## δ-TaN
PBE results
K0: 332 GPa
lab value: TaN (phase not stated): bulk modulus 288 GPa

## rock salt ZnO (Fm-3m, cubic)
rigid-ion Morse (force field) results
K0: 191 GPa
lab value: bulk modulus 191 GPa (powder, 300 K, X-ray P-V-T Birch-Murnaghan fit)